DFT results

We ran r²SCAN+U on Fe2CoBa2O7 (space group P-42_1m, #113) and found that its B0 is 82 GPa. When RuO2 (P42/mnm) is measured, the work function is 4.95 eV (uniformly oxidised above 600 C). When a pyrite-type RuO2(111) slab is calculated with r²SCAN, the WF is 5.67 eV. We ran PBEsol on TiLaN2 (space group P4/nmm, #129) and found that its total magnetic moment per atom is 0.00 Bohr magnetons per atom. In experiments on BaTiS3 (P63/mmc), the volume is 22.92 Å³/atom (diffraction). When BaTiS3 (space group P21/c) is calculated with r²SCANh, the volume is 23.7 Å³/atom. We ran r²SCAN on ReB2 (space group R-3m) and found that its calculated E_gap is 0.00 eV. We ran r²SCAN on AlRhSr (space group P-6m2, #187) and found that its theoretical density is 4.96 g/cm³, its energy relative to competing phases is 246 meV atom⁻¹, its cohesive energy of the solid is 4.14 eV atom⁻¹ and its N(EF) is 0.46 per eV per atom. We ran r²SCAN+rVV10 on LiHg2FeTe4 (space group I-42m) and found that its theoretical density is 6.40 g/cm³ and its cohesive energy of the solid is 2.53 eV atom⁻¹. We ran r²SCAN+rVV10 on Bi3Pd5Sc2 (space group P4/mmm, #123) and found that its volume is 22.1 Å³/atom. When CuRhTa (space group Cmcm, #63) is calculated with r²SCAN, the volume is 14.6 Å³/atom. When CoLuC (space group P4/nmm, #129) is calculated with r²SCAN, the calculated E_gap is 0.00 eV. When GeSi2Te5 (space group P-1) is calculated with r²SCAN+rVV10, the total magnetic moment per atom is 0.00 Bohr magnetons per atom. We ran r²SCAN on Ba3RuP3 (space group Cmce) and found that its formation enthalpy is -0.99 eV atom⁻¹.